Formula; Symmetry; Method; V/N [Å³/atom]; experimental value
tetragonal lanthanum rhodium copper germanide (La2Rh3CuGe4); P-4m2, no. 115; r2SCAN; 18.6; -
monoclinic CeClH2O2; P2_1/m, no. 11; r2SCAN+U; 13.1; -
monoclinic F13KO8Re4; C2, no. 5; r2SCAN+rVV10; 13.6; -
monoclinic C4H9Cl3Sn; P2_1/m, no. 11; r2SCAN+rVV10; 12.8; volume = 13.46 Å³/atom (203 K, diffraction)
triclinic barium niobium oxide (Ba7Nb3O15); P1, no. 1; r2SCAN; 16.7; -
Sr2MnHfO6; Fm-3m; r2SCAN+U; 12.3; -
rhombohedral lead neptunium bromide (PbNpBr6); R-3, no. 148; r2SCAN+rVV10; 34.3; -
cubic FeSSe; P2_13, no. 198; r2SCAN; 14.6; -
tetragonal ScMg2Co intermetallic; P4mm, no. 99; r2SCAN; 19.1; -
monoclinic CaNiSn intermetallic; C2/m, no. 12; r2SCAN; 22.2; -
monoclinic uranium titanium silicide (U2Ti3Si4); P2_1/c, no. 14; r2SCAN; 17.7; volume = 17.27 Å³/atom (diffraction)
hexagonal scandium aluminum silicide (ScAlSi); P-62m, no. 189; r2SCAN; 17.1; -
cubic LaYInGa intermetallic; F-43m, no. 216; r2SCAN; 26.9; -
Na2MgTeS4; Imma; r2SCAN; 20.9; -
hexagonal francium chromium fluoride (FrCrF4); P-62m, no. 189; r2SCAN+U; 17.9; -
tetragonal yttrium bismuth telluride (YBiTe); I4/mmm, no. 139; r2SCAN+rVV10; 29.6; -
orthorhombic La2AuZn intermetallic; Pmma, no. 51; r2SCAN; 26.7; -
Na2LaIrH8; P-3m1; r2SCAN; 10.9; -
orthorhombic BiCSiY4; Cmcm, no. 63; r2SCAN; 25.1; -
monoclinic iron palladium silicide (Fe2Pd8Si); C2/m, no. 12; r2SCAN; 14.4; -
triclinic C16H15NOS; P1, no. 1; r2SCAN+rVV10; 9.1; volume = 9.47 Å³/atom (90 K, diffraction)
orthorhombic YScNiCu intermetallic; Amm2, no. 38; r2SCAN; 18.9; -
rhombohedral BrLa4N2; R-3m, no. 166; r2SCAN+rVV10; 24.4; -
orthorhombic HoGa intermetallic; Cmcm, no. 63; r2SCAN; 23.3; -